Simulation summary

CO₂ (P4₂/mnm, tetragonal), under 6 GPa; PBEsol+D3(BJ); theoretical direct gap E_g,dir 6.619 eV
Sr₄Ta₂O₉ (strontium tantalum oxide) (P6₃/m, hexagonal); r²SCAN+rVV10; theoretical direct gap E_g,dir 4.909 eV
V6Mo (R-3); r2SCAN (remark: without LO-TO splitting); highest-frequency Γ mode without LO–TO splitting 257 1/cm
In₄AlP₂N₃ (Imm2, orthorhombic); r2SCAN; ρ 5.451 g/cm³; nearest-neighbor distance averaged over all atoms 2.174 angstrom; lattice constant a 3.659 angstrom; b 18.76 angstrom; c-axis length 5.238 angstrom; average bond length from P to its 4 closest atoms 2.459 angstrom
ScBiSb2Se2Te4 (Pm); rVV10; lowest zone-center optical phonon frequency (negative if imaginary) 37.92 1/cm
Zn₂Ga₃InO₈ (zinc gallium indium oxide) (R-3m, rhombohedral); r2SCAN (remark: doubtful); m_h* (harmonic average over directions) 1.978 m_e
MgHgSn₂As₃P (P1, triclinic), (001) in-plane biaxial strain of +0.75%; r2SCAN; longest Mg–X distance (X = first-shell neighbor) 2.631 angstrom; perpendicular strain ε_⊥ along the (001) normal -0.881 %
fluorite-type SnO₂; PBEsol; atomic volume 11.0 Å^3/atom [experimental value: SnO2 (P42/mnm): volume = 11.97 Å³/atom (diffraction)]
TiHfSb (titanium hafnium antimonide) (I4mm, tetragonal); HSE06; theoretical energy gap 0.00 eV
MgGeAs₂O₈ (C2/m, monoclinic); LDA (remark: doubtful: it includes the strain energy of another functional's geometry); ΔE_f -1.83 eV atom⁻¹
KCaP (potassium calcium phosphide) (P4/nmm, tetragonal); rMGGAC; conduction-band effective mass 0.61 m_e
In3GaS3Se3 (R3), -3% biaxial strain in the (0001) plane; r2SCAN; atomic volume 22.2 Å^3/atom
Co-Fe compound Co₂Fe₃ (C2/m, monoclinic), (001) in-plane biaxial strain of -2.4%; HSE06; atomic volume 11.8 Å^3/atom
wurtzite BP (P63mc); HSEsol; theoretical energy gap 1.58 eV [experimental value: BP (phase not stated): band gap = 2.1 eV (indirect, approximate)]
ordered Sn₀.₅Ge₀.₅ (P6₃mc, hexagonal), uniaxial [0001] strain of +1%; r2SCAN; atomic volume 28.9 Å^3/atom
La-Cu compound La₅Cu (P4/mmm, tetragonal); r²SCAN+rVV10+SOC; density of states within about 0.4 eV of the Fermi energy 1.332 states/eV per atom